Simulation summary

VNp2K2S6 (space group C2/m, #12) was studied in r²SCAN+rVV10, where its net magnetization equals 0.82 Bohr magnetons per atom.

Within r²SCAN+U, CrAl2Ac3O9 (space group P-3m1, #164) is found to have a net magnetization of 0.00 Bohr magnetons per atom.

As measured, AgCrSe2 (hexagonal delafossite-type, polar R3m) has a saturation moment per atom of 0.7 μB (single crystal, in a saturating field, pulsed-field magnetization). Within r2SCAN, AgCrSe2 (silver chromium diselenide) (space group P63/mmc, #194) is found to have a net magnetization of 0.00 Bohr magnetons per atom.

Fe4(OH)12·H2O (space group P1) was studied in r²SCAN+U, where its net magnetization equals 0.00 Bohr magnetons per atom.

C2H6ClCuN7 (space group P21/c) was studied in r²SCAN+rVV10, where its net magnetization equals 0.00 Bohr magnetons per atom.

HfMnCu2S4 (space group I-42m, #121) was studied in r2SCAN, where its net magnetization equals 0.00 Bohr magnetons per atom.

Within r²SCAN+U, NpIn2I4Br2 (space group C2/m, #12) is found to have a net magnetization of 0.00 Bohr magnetons per atom.

Within r2SCAN, PuNaF4 (space group P4/mmm, #123) is found to have a net magnetization of 0.00 Bohr magnetons per atom.